{"compound": "L12 PdCu3", "space_group": "Pm-3m", "method": "r²SCAN", "calculated band gap [eV]": 0.00, "experimental value": "PdCu3 (Fm-3m): band gap 0 eV (a metal, no gap)"}
{"compound": "InSbTe3", "space_group": "No. 160", "method": "HSEsol", "calculated band gap [eV]": 0.23}
{"compound": "TbFeB", "space_group": "P4/nmm", "method": "r²SCAN", "remark": "4f levels left out", "calculated band gap [eV]": 0.00}
{"compound": "Na2Sr2Si5O13", "space_group": "P-1", "method": "DD-r2SCANH with spin-orbit coupling", "calculated band gap [eV]": 8.43}
{"compound": "Mg2ZnO3", "space_group": "P-3m1", "method": "HSE06", "calculated band gap [eV]": 4.99}
{"compound": "Lu2WO6", "space_group": "No. 136", "method": "HSE06", "calculated band gap [eV]": 4.20}
{"compound": "Ba2Ta2O7", "space_group": "Cmcm", "method": "HSE06", "calculated band gap [eV]": 4.39}
{"compound": "NaAgPdSe2", "space_group": "Cmc21", "method": "HSE06", "calculated band gap [eV]": 0.44}
{"compound": "HfSe", "space_group": "No. 187", "method": "r2SCAN+rVV10", "calculated band gap [eV]": 0.00}
{"compound": "LiAgCl4", "space_group": "No. 15", "method": "rev-vdW-DF2", "calculated band gap [eV]": 0.69}
{"compound": "AcTaO4", "space_group": "No. 36", "method": "HSE06", "calculated band gap [eV]": 4.87}
{"compound": "Mg2Sn2AsP3", "space_group": "C2", "method": "r2SCANh", "calculated band gap [eV]": 2.06}
{"compound": "MgTa2O6", "space_group": "P42/mnm", "method": "G0W0 with spin-orbit coupling", "calculated band gap [eV]": 4.79, "experimental value": "band gap 4.28 eV (absorption edge in optical transmission)"}
{"compound": "CaGeSe2", "space_group": "No. 166", "method": "HSE06", "calculated band gap [eV]": 1.94}
{"compound": "Cs2PdCl6", "space_group": "No. 225", "method": "HSE06", "calculated band gap [eV]": 2.48}
{"compound": "CaLu2O4", "space_group": "No. 62", "method": "HSE06", "calculated band gap [eV]": 5.34}
{"compound": "Ba2ZnTeO6", "space_group": "No. 225", "method": "r2SCAN0", "calculated band gap [eV]": 4.16, "experimental value": "Ba2ZnTeO6 (12-layer polytype, R-3m): band gap 3.52 eV (powder, UV-visible absorption)"}
{"compound": "Ca2Ga2Br", "space_group": "No. 194", "method": "rev-vdW-DF2", "calculated band gap [eV]": 0.00}
{"compound": "BiAsO4", "space_group": "No. 88", "method": "DD-r2SCANH with spin-orbit coupling", "calculated band gap [eV]": 4.49}
{"compound": "zircon-type YCrO4", "method": "r2SCANh", "calculated band gap [eV]": 1.51}
{"compound": "InAsS3", "space_group": "No. 36", "method": "HSEsol", "calculated band gap [eV]": 1.45}
{"compound": "RaSi2O5", "space_group": "No. 15", "method": "HSE06", "calculated band gap [eV]": 6.26}
{"compound": "La2GdSi2", "space_group": "P4/mbm", "method": "r²SCAN", "calculated band gap [eV]": 0.00}
{"compound": "Sc4InN3", "space_group": "No. 194", "method": "HSE06", "calculated band gap [eV]": 0.00}
{"compound": "RaTi2O5", "space_group": "C2", "method": "HSE06", "calculated band gap [eV]": 3.75}
{"compound": "TlCu2TaS4", "space_group": "Ama2", "method": "DD-r2SCANH with spin-orbit coupling", "calculated band gap [eV]": 2.57}
{"compound": "CaCoZr(PO4)3", "space_group": "No. 161", "method": "r2SCAN+U", "calculated band gap [eV]": 1.36}
{"compound": "Th3InC2", "space_group": "P63/mmc", "method": "r²SCAN", "calculated band gap [eV]": 0.00}
{"compound": "otavite (CdCO3)", "space_group": "No. 167", "method": "an optimally tuned hybrid with spin-orbit coupling", "calculated band gap [eV]": 6.32}
{"compound": "LaAu2AlGe", "space_group": "P4/nmm", "method": "r²SCAN", "calculated band gap [eV]": 0.00}
{"compound": "RbTl2NbO4", "space_group": "No. 44", "method": "HSE06", "calculated band gap [eV]": 3.83}
{"compound": "ZrCuSiAs-type LaZnAsO", "method": "G0W0 with spin-orbit coupling", "calculated band gap [eV]": 1.52, "experimental value": "band gap 1.5 eV (tetragonal ZrCuSiAs-type, quoted from earlier work)"}